DFT results

According to RPBE, beta-lutetium orthoborate (compare: structure) has a GGA-RPBE atomic volume of 11.93 Å^3/atom and a RPBE enthalpy of formation ΔH_f at 0 K of -2.904 eV atom⁻¹. In the lab, LuBO3 (R-3c) shows a volume of 11.31 Å³/atom (diffraction). At the HSE06 hybrid DFT level, PtGe2Si21O48 (space group C2, #5) shows a calculated E_g^dir of 2.14 eV. According to r2SCAN for the defects, against the other code's G0W0 band edges, CaAl2O4 (calcium monoaluminate) (space group P2_1/m, #11) has a p-type pinning energy E_pin(p) − E_VBM(G₀W₀) of 1.86 eV and an n-type dopability limit E_C − E_F (E_C from one-shot GW) of 1.50 eV. According to r2SCAN meta-GGA, Ba2Ag2Te3 (space group C2/m, #12) has a D_calc of 6.12 g/cc, an energy above the lowest-energy combination of other phases of 32 meV atom⁻¹ and a crystal binding energy relative to isolated atoms of 3.61 eV atom⁻¹.